When a single Co adatom on Mo(110) is calculated with r²SCAN+rVV10 (remark: this method missed its lab check on metal adatoms; functionals disagree on its spin), the E_ads (vs. isolated atom, negative = bound) is -4.222 eV.
We ran DD-r²SCAN on iron incorporated on the silicon sublattice in α-quartz SiO₂ (overall spin moment 3 μB when the defect charge is +1, 4 μB when it is 0) and found that its mass-weighted structural difference ΔQ = (Σ mi ΔR_i²)^½ between charge states +1 and 0 is 5.05 amu^½ Å and its peak atomic displacement for the +1/0 charge-state pair is 0.37 Å.
We ran r²SCAN on a pair made of hydrogen in an interstitial position and interstitial nitrogen in w-AlN (charge state 0) (remark: such values missed their lab check, which had only other elements) and found that its Al 2p binding energy shift relative to defect-free bulk in the initial-state approximation (single atom 1.9 Å from the defect centre) is -0.11 eV, its Al 2p binding energy shift relative to defect-free bulk in the initial-state approximation (single atom 2.0 Å from the defect centre) is 0.07 eV, its Al 2p binding energy shift relative to defect-free bulk in the initial-state approximation (single atom 2.4 Å from the defect centre) is -0.13 eV, its Al 2p binding energy shift relative to defect-free bulk in the initial-state approximation (single atom 2.6 Å from the defect centre) is 0.04 eV, its Al 2p binding energy shift relative to defect-free bulk in the initial-state approximation (single atom 2.8 Å from the defect centre) is 0.15 eV and its Al 2p binding energy shift relative to defect-free bulk in the initial-state approximation (single atom 3.0 Å from the defect centre) is 0.09 eV.
We ran HSE06 + Boltzmann transport with a constant mean free path on Hf₃Ni₇ [P1̄, #2] (r2SCAN-optimized geometry with lattice parameters a < b < c) (remark: the same calculation in r2SCAN missed its lab check) and found that its 295 K Hall concentration (unsigned, from the mean Hall coefficient) is 5.53 ×10²² cm⁻³ and its Hall mobility per nm of mean free path at 295 K is 0.504 cm²/Vs.
We ran PW6B95-D3(BJ)//ωB97X-D3(BJ) on the gas-phase protolysis Cu(iPr-amd) + CH3OH → Cu(CH3O) + HiPr-amd (HiPr-amd: N,N'-diisopropylacetamidine, iPr-amd: N,N'-diisopropylacetamidinate) (remark: the same calculation in ωB97M-V missed its lab check on activation energies; the saddle lies below the separated products) and found that its H(TS) − H(separated reactants) at 298 K on the singlet (S = 0) surface is -86.9 kJ mol⁻¹.
We ran transition-state theory on r²SCAN+rVV10 on the reaction aniline → NHPh* + H* (by N-H scission, opening one of the surface's Si-N bonds) on β-Si₃N₄(0001) with Cl and NH coverages of 6.0 and 6.0 nm⁻² (cell footprint 1.50 nm², gas pressure set to 10 Pa) (remark: this method missed its lab check on sticking probabilities; a higher saddle may lie on the way; with estimated vibrations) and found that its log₁₀ of the Arrhenius prefactor for the surface reaction starting from the adsorbed state, in s⁻¹, at 250 °C is 10.6 and its log10(k/s⁻¹) from the adsorbed state at 250 °C is -15.6.
We ran r²SCAN+rVV10 on PH₃ on Cl-terminated Si(111), all top-layer Si dangling bonds capped by Cl (coverage 0.87 × 10¹⁴ cm⁻², molecular state) and found that its deformation energy of the substrate is 0.00 eV, its E(adsorbate in adsorbed geometry) − E(relaxed free adsorbate) is 0.00 eV, its adsorbate-slab interaction energy, excluding deformation energies is -0.14 eV, its dispersion component of the adsorption energy from the nonlocal correlation functional is -0.09 eV, its ΔE_ZPE on adsorption is 0.02 eV and its harmonic wavenumber of the highest-frequency adsorbate mode is 2401 cm⁻¹.
We ran RPBE on Ti cluster with 6 atoms on Ru(0001) (without surface reaction) (remark: the same calculation in r2SCAN+rVV10 missed its lab check; a larger cell may hold a lower, longer shape) and found that its energy of the heaped or upright form less the flat-lying form is 2.50 eV.
When the gas-phase dissociation SnMe(OH)3 → Sn(OH)3 + CH3 is calculated with ωB97M-V//ωB97X-D3(BJ) (remark: not checked against measurements), the bond dissociation energy at 0 K is 2.94 eV.
We ran rev-vdW-DF2 on a layer of SiH₃ adsorbed on the silicon-terminated (101̄1) face of hexagonal-phase MoSi₂ (surface cell area 1.07 nm²) (remark: not checked against measurements; the surface itself rearranges; at best metastable in rev-vdW-DF2) and found that its ΔEf per adsorbate at 7.5 nm^-2 vs. SiH₄(g) and H₂(g), mean is -0.31 eV and its ΔEf per adsorbate at 8.4 nm^-2 vs. SiH₄(g) and H₂(g), mean is -0.26 eV.
When an isolated pair of neutral Al and Ag atoms (lowest electronic state found, head-on collision, by centre-of-mass energy) is calculated with scalar-relativistic r²SCAN (remark: not checked against measurements), the distance of closest approach at 1 eV is 1.804 Å, the distance of closest approach at 3 eV is 1.693 Å, the distance of closest approach at 10 eV is 1.491 Å, the distance of closest approach at 30 eV is 1.258 Å, the distance of closest approach at 100 eV is 1.002 Å and the distance of closest approach at 300 eV is 0.764 Å.
When the gas-phase dissociation GeMeCl → GeMe + Cl is calculated with PBE0-D3(BJ)//ωB97X-D3(BJ) (remark: not checked against measurements), the bond dissociation energy at 0 K is 4.16 eV.
When the etch step *WF2 + *F → WF3(g) (the W is an adatom, and takes F from the terrace) on W(110) with 0.9 F/nm² on the terrace (1.13 nm² surface cell) is calculated with r²SCAN+rVV10, the atomic charge of the reacting F atom at the transition state from Bader analysis is -0.69 e.
When Al₀.₆₇Sc₀.₃₃N (wurtzite), La content 16.7% of cation sites ((0001)-oriented film at -2% epitaxial strain, biaxial, one Al₂₄Sc₁₆La₈N₄₈ special quasirandom structure, uniform switching through the hexagonal layered (h-BN-type) phase) is calculated with PBEsol (remark: not checked against measurements), the transition-state energy for polarization switching, relative to the initial polar state is 300.8 meV per formula unit, the energy of the switched state relative to the initial state, with the dopant sites unchanged is 0.1 meV per formula unit and the half of the polarisation reversal 2P_s along the c-axis is 106.0 μC/cm2.
When tricarbonyl(1,3-cyclohexadiene)ruthenium adsorbed on bare TiN(100) (coverage 0.86 per nm², intact) is calculated with vdW-DF2, the shortest bond length between an C atom of the adsorbate and an Ti atom of the surface is 2.21 Å.
We ran RPBE//rev-vdW-DF2 on Al(CH₃)₃Cl* → Al(CH₃)₂Cl* + CH₃* on Rh(211) (remark: this method puts whole depositions too far uphill; a pose with a barely broken bond is lower) and found that its ΔEr (each adsorbed species calculated separately) is -1.66 eV.
We ran r²SCAN on a Ga dangling bond (backed by three N) with added F near the interface of SiO2 on the polar faces of Al0.25Ga0.75N (0.5 Å inside Al₀.₂₅Ga₀.₇₅N from interface 1, where its (0001) metal face meets SiO₂) (remark: one site in one model; the site was built around H, so may be tight; a lower structure may be missing; the passivant doesn't stay bonded at the defect; the defect moves or rebonds away from this site; not checked against measurements) and found that its binding energy of F relative to a free F atom (positive if bound), charge state 0 before and after binding is 6.42 eV, its binding energy of F relative to a free F atom (positive if bound), charge state -1 before and after binding is 6.40 eV, its E_bind(F) (relative to the isolated atom, εF at the VBM of Al₀.₂₅Ga₀.₇₅N, positive if exothermic) is 3.96 eV, its F binding energy Eb (free-atom reference, positive if bound, EF at Al₀.₂₅Ga₀.₇₅N midgap) is 5.41 eV and its energy cost of removing the bound F as a free atom with EF at the conduction band edge of Al₀.₂₅Ga₀.₇₅N is 6.42 eV.
When an In atom (bonded to 6 O; to 5 O without the defect; 3.71 Å from the defect) at an O vacancy (charge +2; the missing O was bonded to 2 Ga and 1 Zn; nearest metals Ga at 2.1 Å, Zn at 2.2 Å, Ga at 2.6 Å, Zn at 3.0 Å and In at 3.2 Å) in InGaZnO₄ (amorphous) is calculated with r²SCAN (remark: not checked against measurements; a learned potential made the glass; without the cell's charged background, about 0.2 eV higher per unit of positive charge; with the core hole its sign may differ), the initial-state In 1s core-level binding energy shift relative to the In average in the defect-free film is 0.61 eV and the In 1s BE shift (initial state only, same atom, defective minus pristine) is 0.21 eV.
When the extrinsic stacking fault (ESF) on (0001) in GaN [P6₃mc, #186] (periodic images 54 Å apart) is calculated with TASK on r²SCAN geometries (remark: not checked against measurements), the calculated bandgap narrowing is 0.151 eV, the ΔEv relative to the perfect crystal is 0.077 eV and the E_CBM − E_CBM(perfect crystal) is -0.074 eV.
When the gas-phase dissociation SeH(SiH3) → Se(SiH3) + H is calculated with ωB97M-V//ωB97X-D3(BJ) (remark: not checked against measurements), the bond dissociation energy at 0 K is 3.22 eV.
When Si–Si bond breaking by F⁻ attack on SiH(SiH₃)(OH)-SiH₃ in water (cluster model for Si) (with 3 extra explicit water molecules and 1 M etchant, via an associative route) is calculated with LC-ωPBE-D3(BJ)/SMD//B3LYP-D4 (remark: this method missed its lab check), the ΔG of the reactant complex vs. separated reactants (25 °C) is 24.0 kJ mol⁻¹, the ΔG_TS1 relative to the sum of the isolated reactants (Si–F bond making, T = 25 °C) is 51.4 kJ mol⁻¹, the Gibbs energy change from the separated reactants to the first intermediate (adduct) at 25 °C is 40.8 kJ mol⁻¹, the free energy of intermediate 2, with the bond cleaved and a new group on the centre, relative to the isolated reactants at 25 °C is 71.0 kJ mol⁻¹ and the Gibbs free energy of the product complex relative to the separated reactants at 25 °C is -44.9 kJ mol⁻¹.
When a Ga atom (bonded to 4 O; 2.90 Å from the defect) at interstitial H (charge -1; as H on metal; nearest metals Ga at 1.7 Å, Ga at 2.0 Å, Ga at 2.2 Å, Ga at 2.7 Å and Ga at 2.9 Å) in a-GaZnO (Ga:Zn = 5:1) is calculated with r²SCAN (remark: such values missed their lab check; a learned potential made the glass; usually not the lowest form at this charge), the ⁷¹Ga QCC (C_Q) is -18.1 MHz and the quadrupolar asymmetry parameter ηQ is 0.66.
We ran PBEsol ΔSCF on r²SCAN+rVV10 geometries on an F atom (in FN; bonded to N) of reacted NF3 (split into FN (on Cu) and 2 × F (on Cu)) on bare Cu(111) (coverage 1.14 per nm²) (remark: its lab check passed, but had no case like this; other products may be lower) and found that its F 1s core-level binding energy relative to EF (calibrated against one experimental peak) is 684.30 eV.
We ran r²SCAN on an O atom (bonded to 3 Hf at 2.01 to 2.27 Å; 1.7 Å from the defect's centre; 3.5 Å into the amorphous HfO2 from the electrode's outer plane) at an O vacancy (2.0 Å into the amorphous HfO2 from the electrode's outer plane) in a stack of metal-insulator-metal stack (amorphous HfO₂, TiN(001) electrodes) (remark: one small model of the interface; the stack has a lower, rebuilt form) and found that its ground-state atoms-in-molecules (AIM) charge on O is -1.36 e and its number of extra electrons on the core-ionised atom in bands within approximately 1 eV of the Fermi level is 0.00.
We ran a collision-limit estimate on CCSD(T)//PBE0-D3(BJ) on the gas-phase reaction TaF4(NEtMe) → TaF3(NEtMe) + F (remark: not checked against measurements) and found that its log₁₀ of the upper-bound high-pressure-limit rate coefficient in s⁻¹ at 200 °C is -48.3, its log₁₀ of the upper-bound high-pressure-limit rate coefficient in s⁻¹ at 300 °C is -36.9 and its log₁₀ of the upper-bound high-pressure-limit rate coefficient in s⁻¹ at 400 °C is -28.9.
We ran transition-state theory on rev-vdW-DF2//r²SCAN+rVV10 on the reaction O-H* + Hf(NMe2)4 → O-Hf(NMe2)3* + HNMe2 (Hf(NMe2)4 = tetrakis(dimethylamido)hafnium) at a full inhibitor layer of aniline (bound by aniline + OH* → C6H6N* + H2O; 3.6 per nm²), less one molecule per cell, on wz-CoO(0001) with 5.7 bridging OH nm⁻², as a model of the native oxide on cobalt (cell footprint 1.40 nm², gas pressure set to 10 Pa) (remark: not checked against measurements; the reference layer relaxed to a lower form; this method nearly closes the oxide's gap; with estimated vibrations) and found that its log10(k/s⁻¹) from the adsorbed state at 250 °C is 0.5.
When the gas-phase reaction Sn(NH2)4 → Sn(NH2)3 + NH2 is calculated with ωB97M-V//PBE0-D3(BJ) (remark: not checked against measurements), the bond-breaking enthalpy at 298 K is 307.3 kJ mol⁻¹, the Gibbs free energy of reaction at 298 K and 1 bar is 257 kJ mol⁻¹, the Gibbs free energy of reaction at 500 K and 1 bar is 223 kJ mol⁻¹ and the Gibbs free energy of reaction at 700 K and 1 bar is 189 kJ mol⁻¹.
When neutral In–P bond hydrolysis in In(OH)₂(H₂O)–PH₂ (InP cluster model) in water (model with 3 extra explicit waters, bond hydrolysis in pure water) is calculated with PBE0-D3(BJ)/SMD//B3LYP-D4 (remark: this method missed its lab check; the change with temperature is unreliable; rough, as its top isn't a saddle; the metal has fewer neighbors than in many solids, so may react far more easily than its film; the metal may hold too few waters; ωB97M-V's barriers on metals are below measured ones), the decadic logarithm of the Eyring–Polanyi rate per bond in s⁻¹ at 80 °C in neat water is -3.2 and the decadic logarithm of the Eyring–Polanyi rate per bond in s⁻¹ at 160 °C in neat water is -1.6.
We ran harmonic transition-state theory on optB88-vdW//rev-vdW-DF2 on the reaction AlH(Me-amd)* → Al(Me-amd)* + H* on Co(0001) (Me-amd: N,N'-dimethylacetamidinate) (remark: the same calculation in rev-vdW-DF2 missed its lab check on barriers) and found that its log₁₀ of the forward rate constant kf (s⁻¹) at 200 °C is 3.6, its log₁₀ of the forward rate constant kf (s⁻¹) at 300 °C is 4.9, its log₁₀ of the forward rate constant kf (s⁻¹) at 400 °C is 5.9 and its log10 kb (s⁻¹ per site, unit coverages) at 300 °C is 4.3.
When arsenic in an interstitial position in α-Al₂O₃ (+3 charge state, excluding phonon scattering by free carriers, isotropic average) is calculated with r²SCAN + T-matrix and Boltzmann transport (remark: this method missed its lab check on dopants that give free carriers; the defect's scattering is probably a little low), the lattice thermal conductivity (LTC) with 1 × 10^17 defects/cm^3 at room temperature is 39.5 W/m·K, the κph (T = 300 K, n_def = 1 × 10¹⁸ cm⁻³) is 39.2 W/m·K, the phononic thermal conductivity at room temperature with 1 × 10¹⁹ defects per cubic centimetre is 36.7 W/m·K, the lattice thermal conductivity κL (300 K, 1e20 defects/cm³) is 25.6 W/m·K and the phonon thermal conductivity at room temperature and a defect density of 1 × 10²¹ cm⁻³ is 12.3 W/m·K.
When the gas-phase reaction RuH2(CO)4 → RuH2(CO)3 + CO is calculated with PBE0-D3(BJ), the r(Ru-C), leaving ligand, reactant geometry is 1.964 Å, the total Wiberg-Mayer bond order to the leaving ligand is 0.72, the relaxed bond stiffness (inverse compliance) of the bond being cleaved is 230 N/m, the net Bader charge on the leaving group in the reactant is -0.12 e and the electronic dissociation energy to unrelaxed fragments is 180 kJ mol⁻¹.
In the lab, Pd2Sb (Cmc21) shows a = 3.366, b = 17.523, c = 6.929 Å (powder X-ray diffraction, on the paper's own axes). We ran r²SCAN on Pd₂Sb [Cmc2₁, #36] (a < c < b) and found that its a-axis lattice constant is 3.453 Å, its length of lattice vector b is 17.555 Å and its c is 6.964 Å.